Calculated properties

compound & symmetry & system & method & remark & result & measured \\
\hline
TaNbO$_{5}$ & Cc & Re at the Ta position (ReTa), sublattice concentration 1/4 & r2SCAN & doubtful: two programs disagree under PBEsol & highest spin moment of any atom 0.945 Bohr magnetons & - \\
MnI$_{4}$ & P$\bar{1}$ & - & HSE06 & - & highest spin moment of any atom 4.025 Bohr magnetons & - \\
La$_{3}$SmN$_{4}$ & Pm$\bar{3}$m & - & r²SCAN+SOC & - & highest spin moment of any atom 5.007 Bohr magnetons; maximum absolute local orbital moment 0.850 Bohr magnetons & - \\
MnSb$_{2}$O$_{6}$ & P$\bar{3}$1m & - & r2SCAN & - & highest spin moment of any atom 4.490 Bohr magnetons & MnSb2O6 (trigonal chiral P321): ordered moment 4.6 μB (for Mn, 2.6 K, neutron powder diffraction) \\
LaVO$_{3}$ & - & (100)-oriented slab, around 8 angstroms thick, outermost oxygen swapped out for selenium & HSE06 & - & highest spin moment of any atom 1.605 Bohr magnetons & - \\
Mg2VI6 & P-31m & sheet, 2 layers & HSE12 & - & highest spin moment of any atom 2.685 Bohr magnetons & - \\
Rb$_{2}$CdNiF$_{6}$ & Fm$\bar{3}$m & - & r²SCAN+rVV10 & not the ground state & highest spin moment of any atom 1.751 Bohr magnetons & - \\
CoCrO$_{4}$ & C2/c & - & r2SCAN & - & highest spin moment of any atom 2.579 Bohr magnetons & - \\
CdMn$_{2}$Br$_{6}$ & C2/m & two-dimensional crystal, 1 monolayer & rev-vdW-DF2 & - & highest spin moment of any atom 4.405 Bohr magnetons & - \\
EuMg$_{2}$H$_{6}$ & P4/mmm & - & PBEsol+U & - & highest spin moment of any atom 6.717 Bohr magnetons & - \\
NaFeS$_{2}$O$_{8}$ & C2/m & - & r²SCAN+rVV10 & not the ground state & highest spin moment of any atom 4.085 Bohr magnetons & - \\
Rb2Mn3Se4 & Ibam & - & optB88-vdW & not the ground state & highest spin moment of any atom 4.496 Bohr magnetons & - \\
Ba2LaRuO6 & P-1, No. 2 & - & BLYP & not the ground state & highest spin moment of any atom 1.874 Bohr magnetons & ordered moment 1.96 μB (powder, for Ru, neutron diffraction) \\
β-Sr$_{2}$SiO$_{4}$ & - & Nb at the Si position (NbSi), sublattice concentration 1/4 & HSE06 & doubtful & highest spin moment of any atom 0.320 Bohr magnetons & - \\
(110) Hf$_{3}$Mn$_{2}$Pd surface & P4/mmm & 9.0 Å slab & r2SCAN & doubtful: the cells may differ in a second way, such as a distortion that only some of them made, so their differences needn't come from the stated change & highest spin moment of any atom 3.482 Bohr magnetons & - \\
MnC4N6 & P42/mnm & - & PBEsol+SOC & not the ground state & highest spin moment of any atom 4.436 Bohr magnetons; maximum absolute local orbital moment 0.001 Bohr magnetons & MnC4N6 (Pnnm): ordered moment 4.61 μB (for Mn, neutron powder diffraction) \\
monoclinic AlNbO4 & C2/m & Ir substituting for Nb, 25% Ir & PBEsol & doubtful: differences from other cells or methods may come from unequal k-meshes, smearings or other settings & highest spin moment of any atom 0.771 Bohr magnetons & - \\
(110) Cs$_{2}$LiFeCl$_{6}$ surface & Fm$\bar{3}$m & 14.1 Å slab & PBEsol & not the ground state & highest spin moment of any atom 3.869 Bohr magnetons & - \\
KAgRuF6 & P312 & - & r2SCAN & - & highest spin moment of any atom 1.343 Bohr magnetons & - \\
RhPt2ZnO6 & Cmmm & - & r2SCAN & doubtful: the k-mesh, or the interpolation on it, may be too coarse & highest spin moment of any atom 0.315 Bohr magnetons & - \\
Pt$_{6}$Ni$_{5}$Al & C2/m & - & PBEsol+SOC & doubtful: the run may have ended in a false, metastable or unconverged electronic or spin state & highest spin moment of any atom 0.472 Bohr magnetons; maximum absolute local orbital moment 0.054 Bohr magnetons & - \\
tetragonal SrHfO3 & I4/mcm & Y substituting for Hf, 1 in 6 & r2SCAN & doubtful: the cell's symmetry or starting geometry may have kept it from a lower structure & highest spin moment of any atom 0.251 Bohr magnetons & - \\
AgNiO2 & C2/m & (100) surface, 5.2 Å film & HSE06 & - & highest spin moment of any atom 0.896 Bohr magnetons & - \\
Cs$_{2}$CuMnI$_{6}$ & I4/mmm & - & LDA+U & - & highest spin moment of any atom 4.306 Bohr magnetons & - \\